Relaxed structures from a DFT study of interstitial W in Sb2S3 (Pnma)

They can include metastable forms and reference structures, such as a clean host or a free molecule. Learned potentials proposed many of the starting structures, and made any amorphous part.

A periodic cell (S36Sb24W, charge -2), relaxed in HSE06:
61
Lattice="0 0 -11.2231 0 -11.4668 0 -11.522 0 0" pbc="T T T"
Sb -7.751 -10.279 -11.219
Sb -5.645 -6.953 -10.472
Sb -9.619 -6.931 -10.375
Sb -1.855 -6.836 -10.342
S -9.553 -1.488 -10.154
S -5.896 -1.512 -10.236
S -1.77 -9.358 -9.874
S -2.021 -1.111 -9.795
S -5.797 -9.266 -9.679
S -9.604 -9.268 -9.637
Sb -4.012 -2.477 -8.896
S -3.753 -6.528 -8.779
S -7.649 -6.324 -8.792
Sb -11.478 -2.501 -8.8
Sb -7.737 -2.53 -8.846
S 0.001 -6.39 -8.748
W -2.144 -10.774 -8.015
S -4.231 -0.242 -7.725
S -11.41 -0.267 -7.581
S -7.688 -0.561 -7.274
Sb -7.666 -8.191 -6.979
Sb -0.41 -8.859 -6.822
Sb -3.689 -8.82 -6.814
S -9.759 -3.248 -6.696
S -5.667 -3.277 -6.628
S -1.815 -3.22 -6.624
S -1.997 -7.234 -5.869
S -9.436 -6.956 -5.852
Sb -1.6 -0.788 -5.789
S -6.066 -6.904 -5.657
Sb -9.391 -1.175 -5.386
Sb -5.841 -1.156 -5.406
Sb -7.821 -5.157 -4.953
Sb -0.144 -4.419 -5.04
Sb -3.974 -4.414 -4.88
S -7.644 -9.936 -4.628
S -3.842 -10.026 -4.505
S -0.028 -9.937 -4.512
S -3.839 -2.217 -3.858
S -7.645 -2.124 -3.909
S -11.286 -2.449 -3.671
Sb -5.799 -8.908 -3.239
Sb -1.932 -8.853 -3.178
Sb -9.528 -8.84 -3.158
S -1.935 -5.125 -3.183
S -5.712 -5.145 -3.139
S -9.497 -5.44 -3.047
S -9.558 -10.997 -1.972
S -5.775 -11.01 -1.901
S -1.938 -11.006 -1.93
Sb -1.831 -3.16 -1.751
Sb -9.497 -3.384 -1.672
Sb -5.737 -3.207 -1.528
S -11.468 -8.17 -1.216
S -7.695 -8.122 -1.148
S -3.841 -8.131 -1.116
S -11.489 -4.194 -0.36
Sb -11.511 -10.431 -0.273
S -7.526 -4.405 -0.279
S -3.745 -4.128 -0.315
Sb -3.967 -10.402 -0.219

A periodic cell (S36Sb24W, charge -3, net moment 1 μB), relaxed in HSE06:
61
Lattice="0 0 -11.2231 0 -11.4668 0 -11.522 0 0" pbc="T T T"
Sb -9.566 -6.851 -10.36
Sb -5.565 -6.852 -10.414
S -9.432 -1.374 -10.392
S -5.912 -1.44 -10.328
Sb -1.902 -5.853 -10.141
S -2.072 -1.29 -9.864
S -1.791 -9.254 -9.668
S -9.648 -9.195 -9.66
S -5.795 -9.147 -9.644
Sb -0.538 -3.483 -9.089
Sb -4.064 -2.555 -9.093
Sb -7.808 -2.539 -9.141
S -7.653 -6.277 -8.79
S -3.856 -6.234 -8.664
S -11.387 -6.184 -8.646
W -2.138 -10.982 -8.057
S -11.372 -0.362 -7.667
S -4.246 -0.376 -7.742
S -7.693 -0.64 -7.272
Sb -7.662 -8.191 -6.915
Sb -0.373 -9.124 -6.819
Sb -3.643 -8.93 -6.776
S -1.793 -3.385 -6.641
S -9.694 -3.449 -6.511
S -5.654 -3.421 -6.543
S -1.934 -7.342 -5.947
Sb -1.412 -0.967 -5.861
S -9.407 -6.927 -5.811
S -5.995 -6.898 -5.725
Sb -5.87 -1.215 -5.531
Sb -9.394 -1.274 -5.444
Sb -7.768 -5.054 -4.973
Sb -11.453 -4.562 -4.866
Sb -3.92 -4.511 -4.879
S -7.622 -9.894 -4.623
S -3.851 -10.095 -4.547
S -0.077 -10.051 -4.487
S -7.63 -2.122 -3.898
S -3.735 -2.321 -3.805
S -11.351 -2.474 -3.597
Sb -5.765 -8.878 -3.26
Sb -1.901 -8.88 -3.131
Sb -9.51 -8.79 -3.078
S -5.712 -5.177 -3.115
S -1.922 -5.187 -3.056
S -9.484 -5.277 -3.036
S -9.552 -10.965 -1.928
S -5.753 -10.935 -1.868
Sb -1.87 -3.052 -1.939
S -1.992 -10.97 -1.83
Sb -9.423 -3.16 -1.565
Sb -5.768 -3.17 -1.637
S -7.736 -8.081 -1.233
S -0.009 -8.139 -1.244
S -3.813 -8.035 -1.073
S -11.386 -4.154 -0.408
S -7.556 -4.358 -0.292
S -3.832 -4.017 -0.33
Sb -7.851 -10.318 -0.118
Sb -0.121 -10.286 -0.074
Sb -4.007 -10.236 -0.07

A periodic cell (S36Sb24W, charge -4), relaxed in HSE06 with forces of up to 0.10 eV/Å left:
61
Lattice="0 0 -11.2231 0 -11.4668 0 -11.522 0 0" pbc="T T T"
Sb -9.549 -6.893 -10.362
Sb -5.561 -6.871 -10.401
S -9.427 -1.395 -10.407
S -5.906 -1.428 -10.312
Sb -1.884 -5.872 -10.133
S -1.788 -9.269 -9.756
S -2.07 -1.264 -9.787
S -9.65 -9.211 -9.631
S -5.751 -9.167 -9.632
Sb -7.808 -2.554 -9.159
Sb -0.565 -3.474 -9.06
Sb -4.077 -2.515 -9.031
S -7.628 -6.297 -8.796
S -3.826 -6.281 -8.649
S -11.399 -6.216 -8.638
W -2.156 -10.89 -8.005
S -4.259 -0.329 -7.713
S -11.323 -0.197 -7.715
S -7.712 -0.645 -7.277
Sb -7.629 -8.231 -6.886
Sb -0.403 -9.074 -6.821
Sb -3.642 -8.92 -6.774
S -1.764 -3.436 -6.683
S -9.714 -3.43 -6.542
S -5.666 -3.387 -6.539
Sb -1.379 -0.912 -5.959
S -1.982 -7.323 -5.843
S -9.399 -6.934 -5.843
S -6.009 -6.882 -5.69
Sb -9.425 -1.264 -5.451
Sb -5.898 -1.182 -5.52
Sb -7.794 -5.079 -4.983
Sb -11.498 -4.552 -4.946
Sb -3.949 -4.499 -4.872
S -7.59 -9.897 -4.658
S -3.862 -10.094 -4.487
S -0.058 -10.035 -4.477
S -7.655 -2.108 -3.902
S -3.728 -2.303 -3.821
S -11.349 -2.496 -3.624
Sb -5.772 -8.891 -3.231
Sb -1.935 -8.899 -3.167
S -5.714 -5.153 -3.11
S -1.931 -5.182 -3.088
Sb -9.554 -8.798 -3.049
S -9.471 -5.323 -3.041
S -9.5 -10.983 -1.955
Sb -1.859 -3.067 -1.935
S -1.982 -11.003 -1.85
S -5.782 -10.941 -1.844
Sb -9.429 -3.211 -1.607
Sb -5.749 -3.151 -1.623
S -11.483 -8.171 -1.253
S -7.738 -8.082 -1.175
S -3.81 -8.056 -1.092
S -11.391 -4.175 -0.438
S -7.533 -4.357 -0.294
S -3.819 -4.006 -0.329
Sb -7.851 -10.335 -0.106
Sb -0.164 -10.326 -0.084
Sb -3.969 -10.248 -0.061

A periodic cell (S36Sb24W, charge +4), relaxed in HSE06 with forces of up to 0.26 eV/Å left:
61
Lattice="0 0 -11.2231 0 -11.4668 0 -11.522 0 0" pbc="T T T"
Sb -9.631 -7.087 -10.599
Sb -5.731 -7.099 -10.385
Sb -2.007 -7.094 -10.363
S -9.615 -1.516 -10.052
S -5.468 -1.273 -10.063
S -2.216 -1.264 -10.052
S -9.624 -9.363 -9.601
S -5.708 -9.483 -9.503
S -2.015 -9.483 -9.493
Sb -3.838 -2.98 -9.415
W -3.858 -11.031 -9.238
S -0.072 -6.457 -8.82
S -7.653 -6.446 -8.827
S -3.862 -6.335 -8.671
Sb -11.501 -2.472 -8.697
Sb -7.726 -2.478 -8.683
S -7.631 -0.444 -7.301
S -0.037 -0.445 -7.292
S -3.846 -0.272 -7.178
Sb -11.507 -8.33 -7.123
Sb -7.684 -8.316 -7.132
Sb -3.828 -8.239 -6.991
S -9.59 -3.289 -6.835
S -5.732 -3.341 -6.534
S -1.914 -3.337 -6.526
S -9.599 -7.167 -6.011
S -5.824 -7.136 -5.888
S -1.825 -7.136 -5.879
Sb -9.581 -1.039 -5.738
Sb -5.878 -1.208 -5.342
Sb -1.75 -1.199 -5.339
Sb -3.817 -4.459 -5.009
Sb -7.628 -4.581 -4.79
Sb -0.003 -4.58 -4.802
S -11.495 -10.011 -4.608
S -7.771 -10.017 -4.613
S -3.874 -9.863 -4.611
S -11.463 -2.276 -3.865
S -7.698 -2.285 -3.857
S -3.831 -2.31 -3.824
Sb -5.846 -8.844 -3.399
Sb -1.903 -8.841 -3.393
Sb -9.631 -8.971 -3.278
S -5.764 -5.193 -3.157
S -1.87 -5.183 -3.158
S -9.587 -5.117 -3.099
S -5.837 -11.046 -2.064
S -1.891 -11.042 -2.071
S -9.628 -11.018 -1.831
Sb -5.832 -3.217 -1.674
Sb -1.794 -3.221 -1.663
Sb -9.568 -3.211 -1.406
S -3.867 -8.108 -1.29
S -7.651 -8.179 -0.958
S -0.067 -8.18 -0.972
Sb -3.866 -10.426 -0.779
S -3.804 -4.329 -0.408
S -11.516 -4.287 -0.265
S -7.621 -4.289 -0.27
Sb -11.477 -10.43 -0.062
Sb -7.778 -10.429 -0.035

A periodic cell (S36Sb24W, charge +2, net moment 2 μB), relaxed in HSE06:
61
Lattice="0 0 -11.2231 0 -11.4668 0 -11.522 0 0" pbc="T T T"
Sb -5.923 -6.958 -10.808
Sb -1.892 -6.96 -10.796
Sb -9.656 -6.868 -10.544
S -6.007 -1.336 -10.226
S -9.635 -1.384 -10.118
S -1.713 -1.323 -10.125
S -5.863 -9.18 -9.759
S -1.987 -9.136 -9.695
S -9.657 -9.131 -9.625
W -3.945 -2.049 -9.627
S -4.035 -6.453 -9.038
Sb -7.764 -2.598 -8.985
S -7.705 -6.257 -8.919
S -0.07 -6.249 -8.909
Sb -11.477 -2.545 -8.887
Sb -3.859 -4.137 -7.894
S -3.726 -0.831 -7.553
S -7.64 -0.586 -7.414
Sb -7.706 -8.196 -7.322
Sb -0.041 -8.204 -7.347
S -11.339 -0.574 -7.253
Sb -3.888 -8.282 -7.176
S -5.937 -3.53 -6.56
S -1.631 -3.395 -6.379
S -9.467 -3.538 -6.343
S -9.631 -7.125 -6.091
S -5.777 -7.105 -6.054
S -1.976 -7.09 -6.101
Sb -5.593 -1.19 -5.891
Sb -9.459 -1.168 -5.627
Sb -1.655 -1.163 -5.448
S -7.753 -9.988 -4.713
S -3.918 -9.973 -4.742
S -0.087 -9.971 -4.731
Sb -11.436 -4.515 -4.729
Sb -7.74 -4.654 -4.599
Sb -3.714 -4.589 -4.432
S -3.789 -2.255 -3.778
S -11.427 -2.211 -3.794
S -7.519 -2.391 -3.681
Sb -9.665 -8.952 -3.459
Sb -5.845 -8.951 -3.431
Sb -1.987 -8.933 -3.433
S -9.583 -5.136 -2.911
S -5.59 -5.201 -2.819
S -1.867 -5.093 -2.827
S -9.708 -10.914 -1.934
S -5.82 -10.936 -1.901
S -1.978 -10.917 -1.908
Sb -5.821 -2.975 -1.777
Sb -9.554 -3.061 -1.445
Sb -1.764 -2.948 -1.441
S -3.893 -8.052 -1.2
S -7.789 -8.046 -1.212
S -0.07 -7.995 -1.167
S -7.625 -4.122 -0.297
Sb -7.771 -10.258 -0.167
Sb -3.921 -10.267 -0.159
Sb -0.072 -10.252 -0.175
S -11.45 -4.185 -0.228
S -3.667 -3.789 -0.004

A periodic cell (S36Sb24W, net moment 2 μB), relaxed in HSE06 with forces of up to 0.13 eV/Å left:
61
Lattice="0 0 -11.2231 0 -11.4668 0 -11.522 0 0" pbc="T T T"
Sb -3.722 -10.336 -11.061
Sb -1.643 -6.637 -10.671
Sb -5.444 -6.954 -10.4
Sb -9.458 -6.766 -10.296
S -2.008 -1.57 -10.268
S -9.687 -1.42 -10.217
S -5.833 -1.444 -10.189
S -5.737 -9.244 -9.555
S -9.529 -9.052 -9.484
S -1.957 -9.822 -9.192
Sb -3.926 -2.577 -8.951
Sb -0.057 -2.61 -9.036
Sb -7.761 -2.511 -8.958
S -11.498 -6.054 -8.762
S -7.564 -6.216 -8.678
S -3.705 -6.477 -8.576
W -1.549 -7.828 -8.235
S -0.1 -0.635 -7.456
S -3.895 -0.581 -7.442
S -7.761 -0.515 -7.441
Sb -7.664 -8.162 -7.085
Sb -10.88 -9.143 -7.01
Sb -4.093 -8.398 -6.662
S -1.986 -3.454 -6.652
S -9.672 -3.407 -6.669
S -5.819 -3.406 -6.676
S -9.627 -7.178 -6.024
S -2.112 -7.18 -5.943
Sb -9.685 -1.14 -5.751
S -5.915 -7.019 -5.716
Sb -5.851 -1.182 -5.691
Sb -2.022 -1.203 -5.7
Sb -7.707 -4.501 -4.888
Sb -3.864 -4.519 -4.915
Sb -0.002 -4.512 -4.911
S -0.078 -9.912 -4.574
S -7.727 -9.925 -4.484
S -3.874 -9.963 -4.446
S -3.906 -2.256 -3.952
S -7.716 -2.224 -3.995
S -0.062 -2.278 -3.948
Sb -9.604 -8.839 -3.278
Sb -1.972 -8.849 -3.218
S -1.962 -5.156 -3.183
S -9.611 -5.088 -3.168
Sb -5.896 -8.863 -3.071
S -5.834 -5.112 -3.15
S -9.682 -10.853 -1.813
S -5.798 -10.931 -1.767
S -1.859 -10.866 -1.749
Sb -1.961 -3.159 -1.668
Sb -9.567 -3.064 -1.665
Sb -5.801 -3.145 -1.616
S -7.655 -8.029 -1.063
S -11.518 -7.933 -0.93
S -3.713 -8.088 -0.841
S -11.467 -4.158 -0.479
S -3.903 -4.267 -0.411
S -7.717 -4.22 -0.376
Sb -11.427 -10.243 -0.079
Sb -7.537 -10.247 -0.024

A periodic cell (S36Sb24W, charge -2, net moment 2 μB), relaxed in HSE06:
61
Lattice="0 0 -11.2231 0 -11.4668 0 -11.522 0 0" pbc="T T T"
Sb -0.267 -10.159 -10.904
Sb -5.974 -6.576 -10.879
Sb -2.044 -6.366 -10.457
W -3.948 -8.356 -10.396
Sb -9.854 -6.926 -10.44
S -9.618 -1.421 -10.172
S -5.849 -1.573 -10.121
S -1.879 -1.604 -10.118
S -9.604 -9.166 -9.481
S -2.055 -9.515 -9.297
S -5.588 -9.452 -8.932
S -7.477 -6.328 -8.878
Sb -11.48 -2.633 -8.921
Sb -7.764 -2.623 -8.945
Sb -3.864 -2.65 -8.845
S -3.789 -6.39 -8.667
S -0.112 -6.367 -8.72
Sb -7.257 -8.339 -7.463
S -11.494 -0.616 -7.411
S -7.724 -0.621 -7.418
S -3.852 -0.615 -7.426
Sb -11.463 -8.299 -6.881
Sb -3.625 -8.314 -6.941
S -1.922 -3.432 -6.656
S -5.76 -3.445 -6.632
S -9.585 -3.468 -6.535
S -5.584 -7.184 -5.937
S -9.677 -7.075 -5.862
S -1.809 -7.076 -5.735
Sb -5.816 -1.181 -5.722
Sb -1.92 -1.202 -5.678
Sb -9.647 -1.147 -5.629
Sb -11.41 -4.552 -4.87
Sb -7.673 -4.525 -4.863
Sb -3.781 -4.525 -4.753
S -7.654 -10.103 -4.65
S -11.365 -10.095 -4.615
S -3.809 -9.924 -4.481
S -0.043 -2.241 -3.96
S -7.638 -2.269 -3.931
S -3.816 -2.246 -3.888
Sb -9.522 -8.978 -3.503
Sb -5.77 -8.904 -3.267
S -5.749 -5.096 -3.092
S -1.884 -5.101 -3.059
S -9.582 -5.037 -3.109
Sb -2.034 -8.825 -3.03
S -5.814 -10.984 -1.875
S -1.962 -10.915 -1.687
S -9.543 -10.845 -1.724
Sb -5.777 -3.076 -1.585
Sb -1.888 -3.102 -1.552
Sb -9.627 -2.952 -1.633
S -3.852 -7.852 -1.515
S -7.658 -7.951 -0.977
S -0.12 -7.978 -0.819
S -11.421 -4.18 -0.383
S -3.838 -4.189 -0.36
S -7.778 -4.125 -0.444
Sb -3.977 -10.945 -0.152
Sb -7.823 -10.252 -0.075

A periodic cell (S36Sb24W, charge -4, net moment 2 μB), relaxed in HSE06:
61
Lattice="0 0 -11.2231 0 -11.4668 0 -11.522 0 0" pbc="T T T"
Sb -9.605 -6.859 -10.386
Sb -5.63 -6.831 -10.364
S -9.46 -1.351 -10.387
S -5.934 -1.429 -10.365
Sb -1.935 -5.839 -10.129
S -2.06 -1.298 -9.825
S -9.666 -9.18 -9.663
S -1.945 -9.247 -9.737
S -5.759 -9.136 -9.631
Sb -7.832 -2.541 -9.191
Sb -0.568 -3.458 -9.07
Sb -4.099 -2.518 -9.094
S -7.679 -6.276 -8.802
S -11.409 -6.233 -8.657
S -3.892 -6.188 -8.636
W -2.058 -10.988 -8.005
S -4.303 -0.337 -7.756
S -11.34 -0.437 -7.589
S -7.666 -0.661 -7.276
Sb -0.284 -9.132 -6.833
Sb -3.602 -8.951 -6.793
Sb -7.677 -8.206 -6.844
S -1.797 -3.402 -6.608
S -9.662 -3.47 -6.49
S -5.663 -3.453 -6.54
S -1.881 -7.362 -5.959
S -9.42 -6.911 -5.792
Sb -1.44 -0.983 -5.804
S -5.979 -6.902 -5.735
Sb -5.719 -1.187 -5.645
Sb -9.322 -1.289 -5.426
Sb -7.727 -4.997 -4.954
Sb -11.434 -4.574 -4.86
Sb -3.891 -4.529 -4.892
S -7.699 -9.901 -4.645
S -3.867 -10.102 -4.528
S -0.059 -10.082 -4.483
S -7.61 -2.21 -3.868
S -3.744 -2.335 -3.837
S -11.326 -2.481 -3.584
Sb -5.783 -8.879 -3.209
Sb -1.925 -8.892 -3.134
Sb -9.542 -8.802 -3.141
S -5.691 -5.186 -3.104
S -9.474 -5.275 -3.026
S -1.915 -5.186 -3.048
S -9.573 -10.948 -1.921
S -5.82 -10.949 -1.891
Sb -1.835 -3.072 -1.89
S -1.974 -10.976 -1.83
Sb -5.745 -3.151 -1.667
Sb -9.421 -3.133 -1.658
S -7.737 -8.067 -1.228
S -3.876 -8.059 -1.184
S -0.04 -8.11 -1.239
S -11.415 -4.118 -0.401
S -7.541 -4.33 -0.326
S -3.814 -4.003 -0.317
Sb -7.812 -10.325 -0.166
Sb -3.931 -10.198 -0.012
Sb -0.129 -10.237 -0.04

A periodic cell (S36Sb24W, charge -1, net moment 3 μB), relaxed in HSE06:
61
Lattice="0 0 -11.2231 0 -11.4668 0 -11.522 0 0" pbc="T T T"
Sb -7.665 -10.17 -11.151
Sb -3.992 -10.225 -11.037
Sb -5.88 -6.486 -10.393
Sb -2.232 -6.88 -10.294
S -5.767 -1.513 -10.302
Sb -9.575 -6.771 -10.232
S -9.617 -1.432 -10.238
S -1.928 -1.431 -10.211
S -9.588 -9.083 -9.528
S -1.988 -9.094 -9.366
S -5.878 -9.71 -9.303
Sb -7.715 -2.576 -9.059
Sb -3.83 -2.554 -9.007
Sb -0.013 -2.533 -8.967
S -11.471 -6.194 -8.636
S -7.653 -6.101 -8.576
S -4.093 -6.132 -8.611
W -5.932 -7.771 -7.953
S -7.633 -0.634 -7.465
S -11.502 -0.517 -7.472
S -3.864 -0.594 -7.436
Sb -11.477 -8.188 -7.111
Sb -8.215 -9.081 -6.817
Sb -3.568 -8.876 -6.799
S -1.913 -3.41 -6.751
S -9.575 -3.399 -6.713
S -5.745 -3.474 -6.63
S -9.547 -7.137 -5.95
S -1.984 -7.142 -6.033
Sb -9.578 -1.13 -5.817
S -5.66 -6.984 -5.7
Sb -1.917 -1.205 -5.723
Sb -5.723 -1.242 -5.595
Sb -7.673 -4.565 -4.956
Sb -3.947 -4.627 -4.998
Sb -0.015 -4.533 -4.918
S -3.945 -9.957 -4.539
S -0.079 -9.785 -4.512
S -7.635 -9.9 -4.425
S -7.666 -2.288 -3.962
S -3.825 -2.284 -3.995
S -0.006 -2.27 -4.029
Sb -5.786 -8.686 -3.231
S -1.862 -5.158 -3.192
S -9.63 -5.111 -3.193
S -5.755 -5.111 -3.189
Sb -9.725 -8.772 -3.124
Sb -1.9 -8.817 -3.123
S -9.726 -10.877 -1.852
S -1.968 -10.886 -1.799
S -5.71 -10.751 -1.726
Sb -1.855 -3.176 -1.69
Sb -9.623 -3.101 -1.699
Sb -5.719 -3.084 -1.687
S -0.091 -8.013 -1.138
S -7.665 -7.967 -0.966
S -3.932 -7.942 -0.73
S -7.689 -4.162 -0.496
S -3.773 -4.22 -0.463
S -11.479 -4.22 -0.398
Sb -0.061 -10.284 -0.202

A periodic cell (S36Sb24W, charge +1, net moment 3 μB), relaxed in HSE06:
61
Lattice="0 0 -11.2231 0 -11.4668 0 -11.522 0 0" pbc="T T T"
Sb -3.836 -10.49 -11.029
Sb -9.599 -6.965 -10.499
Sb -5.814 -6.962 -10.436
Sb -1.876 -6.949 -10.438
S -9.598 -1.463 -10.179
S -1.95 -1.539 -10.154
S -5.758 -1.567 -10.135
S -9.66 -9.259 -9.579
S -1.858 -9.192 -9.426
S -5.818 -9.163 -9.336
Sb -3.844 -2.659 -8.874
Sb -7.714 -2.568 -8.887
Sb -11.503 -2.514 -8.873
S -11.499 -6.347 -8.719
S -7.779 -6.335 -8.718
S -3.825 -6.323 -8.701
Sb -3.879 -8.438 -7.405
S -7.684 -0.581 -7.38
S -3.827 -0.633 -7.408
S -11.493 -0.538 -7.376
Sb -7.765 -8.371 -7.266
Sb -11.476 -8.357 -7.235
S -5.755 -3.452 -6.613
S -1.875 -3.456 -6.619
S -9.584 -3.449 -6.59
S -5.789 -7.277 -6.047
S -1.892 -7.211 -6.007
S -9.614 -7.239 -5.923
Sb -5.726 -1.193 -5.651
Sb -9.564 -1.215 -5.619
Sb -1.914 -1.188 -5.636
S -3.741 -10.161 -4.979
Sb -11.483 -4.529 -4.856
Sb -3.808 -4.5 -4.91
Sb -7.657 -4.577 -4.809
S -7.74 -10.046 -4.544
S -0.082 -10.004 -4.494
S -11.499 -2.304 -3.862
S -7.671 -2.316 -3.876
S -3.817 -2.274 -3.922
Sb -1.647 -8.266 -3.703
Sb -6.336 -8.112 -3.694
Sb -9.612 -8.886 -3.457
S -9.575 -5.215 -3.11
S -1.915 -5.164 -3.147
S -5.691 -5.129 -3.131
W -4.062 -9.595 -2.83
S -9.637 -10.9 -1.795
S -5.556 -11.01 -1.703
S -2.243 -10.931 -1.739
Sb -9.57 -3.238 -1.591
Sb -5.718 -3.188 -1.502
Sb -1.888 -3.219 -1.518
S -0.088 -8.025 -1.033
S -7.649 -8.07 -0.93
S -3.896 -8.168 -0.839
S -11.492 -4.326 -0.322
S -7.639 -4.324 -0.331
S -3.806 -4.343 -0.321
Sb -0.097 -10.292 -0.152
Sb -7.81 -10.345 -0.082

A periodic cell (S36Sb24W, charge +6), relaxed in DD-RSH-CAM with forces of up to 0.10 eV/Å left:
61
Lattice="0 0 -11.2231 0 -11.4668 0 -11.522 0 0" pbc="T T T"
Sb -3.975 -10.286 -11.16
Sb -11.424 -10.284 -11.132
Sb -1.924 -7.007 -10.57
Sb -9.585 -7.006 -10.496
Sb -5.786 -7.003 -10.493
S -9.585 -1.568 -10.111
S -5.798 -1.597 -10.137
S -1.946 -1.748 -9.962
S -9.632 -9.308 -9.571
S -5.761 -9.31 -9.592
S -1.935 -9.156 -9.448
Sb -11.289 -3.22 -9.384
Sb -4.093 -3.245 -9.388
S -7.687 -6.408 -8.808
S -11.464 -6.277 -8.847
S -3.924 -6.271 -8.844
Sb -7.685 -2.65 -8.836
W -1.932 -1.279 -7.674
S -0.065 -0.205 -7.471
S -3.759 -0.146 -7.457
S -7.678 -0.578 -7.346
Sb -3.816 -8.19 -7.151
Sb -0.009 -8.19 -7.168
Sb -7.679 -8.261 -7.039
S -1.934 -3.216 -6.675
S -9.68 -3.405 -6.568
S -5.658 -3.418 -6.569
S -1.911 -7.039 -5.972
S -9.584 -7.118 -5.895
S -5.77 -7.116 -5.892
Sb -9.481 -1.173 -5.587
Sb -5.87 -1.181 -5.601
Sb -7.661 -4.575 -5.004
Sb -11.431 -4.515 -4.79
Sb -3.895 -4.533 -4.779
S -3.795 -9.925 -4.66
S -0.108 -9.945 -4.672
S -7.706 -10.052 -4.561
Sb -1.913 -0.463 -4.425
S -7.663 -2.209 -4.02
S -0.027 -2.264 -3.671
S -3.791 -2.297 -3.647
Sb -1.948 -8.813 -3.252
Sb -9.593 -9.024 -3.203
Sb -5.816 -9.014 -3.202
S -9.553 -5.094 -3.169
S -5.795 -5.113 -3.17
S -1.906 -5.228 -3.051
S -1.939 -11.092 -2.085
S -9.666 -11.059 -1.769
S -5.732 -11.058 -1.775
Sb -1.918 -3.138 -1.842
Sb -5.87 -3.144 -1.559
Sb -9.47 -3.136 -1.547
S -7.707 -8.215 -1.172
S -3.812 -8.132 -1.071
S -0.057 -8.137 -1.057
S -7.67 -4.396 -0.356
S -11.358 -4.341 -0.404
S -3.952 -4.335 -0.416
Sb -7.698 -10.439 -0.134

A periodic cell (S36Sb24W, charge +5, net moment 1 μB), relaxed in DD-RSH-CAM with forces of up to 0.30 eV/Å left:
61
Lattice="0 0 -11.2231 0 -11.4668 0 -11.522 0 0" pbc="T T T"
Sb -9.622 -7.043 -10.591
Sb -5.738 -7.055 -10.387
Sb -1.992 -7.036 -10.371
S -5.486 -1.205 -10.069
S -2.211 -1.192 -10.058
S -9.602 -1.495 -10.029
S -9.629 -9.332 -9.605
S -2.029 -9.42 -9.45
S -5.686 -9.42 -9.425
Sb -3.838 -2.919 -9.393
W -3.852 -10.994 -9.236
S -7.657 -6.417 -8.818
S -0.066 -6.413 -8.811
S -3.851 -6.275 -8.692
Sb -11.457 -2.466 -8.626
Sb -7.729 -2.454 -8.641
S -7.626 -0.405 -7.278
S -0.037 -0.404 -7.272
S -3.85 -0.243 -7.188
Sb -11.51 -8.29 -7.107
Sb -7.687 -8.289 -7.107
Sb -3.829 -8.168 -6.959
S -9.595 -3.247 -6.843
S -5.729 -3.316 -6.506
S -1.916 -3.304 -6.512
S -9.602 -7.125 -5.988
S -5.831 -7.077 -5.876
S -1.821 -7.083 -5.86
Sb -9.578 -0.973 -5.722
Sb -5.887 -1.186 -5.297
Sb -1.743 -1.174 -5.309
Sb -3.814 -4.426 -4.99
Sb -7.61 -4.564 -4.743
Sb -0.006 -4.56 -4.74
S -11.486 -9.977 -4.59
S -7.78 -9.978 -4.603
S -3.879 -9.81 -4.632
S -3.829 -2.275 -3.799
S -11.454 -2.236 -3.837
S -7.71 -2.247 -3.835
Sb -5.843 -8.797 -3.397
Sb -1.903 -8.797 -3.39
Sb -9.63 -8.9 -3.29
S -5.754 -5.164 -3.121
S -1.876 -5.152 -3.117
S -9.584 -5.083 -3.058
S -5.834 -11.011 -2.078
S -1.9 -11.01 -2.077
S -9.62 -10.975 -1.813
Sb -5.835 -3.166 -1.655
Sb -1.783 -3.165 -1.648
S -3.87 -8.052 -1.285
Sb -9.568 -3.177 -1.347
S -7.644 -8.128 -0.96
S -0.071 -8.134 -0.983
Sb -3.871 -10.381 -0.787
S -3.807 -4.262 -0.369
S -7.603 -4.259 -0.24
S -0.006 -4.254 -0.233
Sb -11.473 -10.38 -0.067
Sb -7.801 -10.386 -0.056

A periodic cell (S36Sb24W, charge +3, net moment 3 μB), relaxed in DD-RSH-CAM:
61
Lattice="0 0 -11.2231 0 -11.4668 0 -11.522 0 0" pbc="T T T"
Sb -9.607 -6.979 -10.572
Sb -5.727 -7.031 -10.399
Sb -1.964 -7.02 -10.382
S -9.615 -1.422 -10.063
S -5.551 -1.272 -10.058
S -2.155 -1.271 -10.052
S -9.615 -9.282 -9.61
W -3.852 -10.944 -9.437
S -5.734 -9.333 -9.372
S -1.963 -9.338 -9.373
Sb -3.849 -2.681 -8.868
S -7.669 -6.393 -8.804
S -0.025 -6.385 -8.796
S -3.842 -6.273 -8.682
Sb -11.504 -2.413 -8.712
Sb -7.715 -2.41 -8.713
S -3.847 -0.633 -7.295
S -7.646 -0.415 -7.275
S -0.037 -0.416 -7.274
Sb -11.481 -8.291 -7.13
Sb -7.696 -8.29 -7.132
Sb -3.819 -8.233 -7.094
S -9.602 -3.281 -6.771
S -5.772 -3.388 -6.512
S -1.896 -3.384 -6.517
S -9.587 -7.105 -5.966
S -5.801 -7.136 -5.919
S -1.838 -7.134 -5.91
Sb -9.599 -1.09 -5.62
Sb -5.837 -1.168 -5.453
Sb -1.833 -1.168 -5.446
Sb -3.823 -4.484 -4.885
Sb -11.514 -4.535 -4.762
Sb -7.651 -4.54 -4.756
S -3.876 -9.871 -4.661
S -11.486 -9.972 -4.586
S -7.768 -9.973 -4.591
S -7.716 -2.252 -3.856
S -11.48 -2.245 -3.859
S -3.836 -2.291 -3.814
Sb -5.829 -8.791 -3.467
Sb -1.906 -8.798 -3.457
Sb -9.624 -8.889 -3.274
S -5.776 -5.176 -3.108
S -1.873 -5.168 -3.109
S -9.591 -5.135 -3.036
S -5.814 -10.973 -2.074
S -1.901 -10.977 -2.077
S -9.613 -10.946 -1.789
Sb -5.744 -3.211 -1.555
Sb -1.89 -3.213 -1.549
Sb -9.579 -3.2 -1.421
S -3.854 -7.968 -1.264
S -7.638 -8.087 -0.986
S -0.062 -8.093 -0.995
Sb -3.856 -10.302 -0.826
S -3.815 -4.285 -0.296
S -7.621 -4.253 -0.222
S -0.008 -4.257 -0.215
Sb -11.472 -10.324 -0.029
Sb -7.761 -10.334 -0.047
